At the GW (G0W0 from PBEsol) level, rutile-type ZrO2 shows a computed band gap E_g of 5.09 eV. As measured, ZrO2 (P21/c) has a band gap of 5.5 eV. At the PBEsol level, MnFe2PdB2 (Cmm2) (+1% biaxial strain in the (100) plane) shows a unit cell dimension a of 4.270 Å, a unit cell dimension b of 7.422 Å, a c of 7.263 Å, a ρ of 8.504 g/cm^3, a mean nearest-neighbour distance of 2.173 Å and a shortest Fe–X distance (X in the first shell) of 2.102 Å. At the PET-OMat-S (machine-learned potential) level, W3HfSi3Ge (Pm) shows a V/N of 15.3 Å^3/atom. According to LDA, GeS2-II (-1% biaxial strain in the (110) plane) has a computed band gap E_g of 2.20 eV. Experiment gives unstrained GeS2 (amorphous, glass) an optical gap of 3.2 eV (approximate). At the PBE level, Mo3TaS4Se4 (P3m1) shows a computed band gap E_g of 0.00 eV. At the PBE+D3(BJ) level, CdCl2 (P42/nmc) (remark: doubtful: the cell is unstable against strain in DFT) shows an elastic constant C11 of 42.37 GPa, an elastic constant C12 of 50.22 GPa, an elastic constant C13 of 23.52 GPa, an elastic constant C33 of 19.81 GPa and an elastic constant C44 of -0.11 GPa. According to PBE, CrKCsF6 (F-43m) (on the lattice of CsKMoF6) has a net magnetization of 0.22 μ_B/atom. At the PET-MAD-S 1.6 (machine-learned potential) level, GaInNAs (P3m1) (+3% uniaxial strain along [0001], other dimensions held) shows a ΔE vs. the undeformed cell of 9.099 meV/atom and a uniaxial stress σ (positive in tension) of 5.021 GPa. At the PBE level, TiPbBa2O6 (Fm-3m) (remark: doubtful: it includes the strain energy of another functional's geometry) shows an E_form of -2.35 eV per atom. According to SevenNet-0 (machine-learned potential), FeRu (R-3m) (remark: not the ground state) has a Hill-averaged shear modulus G_H of 40.92 GPa, a modulus of elasticity (Hill average) of 117.8 GPa, a Hill-averaged Poisson ratio of 0.440, a polycrystalline longitudinal sound velocity of 5.960 km s⁻¹, a transverse wave speed c_T in a polycrystalline solid of 1.955 km s⁻¹ and an elastic-constant Debye temperature T_D of 288.0 K. According to SCAN, BaFe2HfO6 (P4/mmm) (remark: doubtful) has a net magnetization of 0.78 μ_B/atom. According to AM05, kalsilite AlKSiO4 (P31c) (-3% biaxial strain in the (0001) plane, other dimensions held) has a directional harmonic mean hole mass ⟨1/m_h*⟩⁻¹ of 1.886 m_e, a ΔE vs. the undeformed cell of 11.06 meV/atom and an avg. in-plane stress (+ = tension) of -4.401 GPa.